Computed values

NiAs-type MgTe, (10-10) biaxial strain, ε = +2% by revPBE -> cell volume per atom 28.0 Å^3/atom [lab value: unstrained MgTe (P63mc): volume 33.00 Å³/atom (diffraction)]
Sn4S3Se4Te in P3m1, +1.5% uniaxial strain along [0001] by r2SCAN+D3(BJ) -> cell volume per atom 26.1 Å^3/atom
CaY in #221, ε_[110] = -1%, uniaxial by PET-MAD-S 1.6 (machine-learned potential) -> cell volume per atom 36.4 Å^3/atom
TiWCu4 in #216 by PET-OMat-S (machine-learned potential) -> cell volume per atom 13.3 Å^3/atom
ScInGa2O6 in #156 by PBEsol -> cell volume per atom 11.6 Å^3/atom
TiNbSi4 in #139 by AM05 -> cell volume per atom 16.1 Å^3/atom
B11 TiAg in #129 by PBEsol -> cell volume per atom 16.4 Å^3/atom [lab value: TiAg (P4/mmm): volume 17.17 Å³/atom (diffraction)]
HfZrTiSiO8 in #119, (110) biaxial strain, ε = +1% by MACE-MPA-0 (machine-learned potential) -> cell volume per atom 12.0 Å^3/atom
Ta2O5 in Pmmn by BLYP -> cell volume per atom 14.5 Å^3/atom [lab value: Ta2O5 (Pmmm): volume 12.73 Å³/atom (diffraction)]
WSiC2 in #8, (001) biaxial strain, ε = -1.6% by PET-OMat-S (machine-learned potential) -> cell volume per atom 11.5 Å^3/atom
open-framework Si (Si24) in Cmcm by GFN1-xTB (tight binding) -> cell volume per atom 23.7 Å^3/atom [lab value: Si (Fd-3m): volume 20.02 Å³/atom (diffraction)]
chalcopyrite CdSnP2 in #122 by PET-OMat-S (machine-learned potential) -> cell volume per atom 26.2 Å^3/atom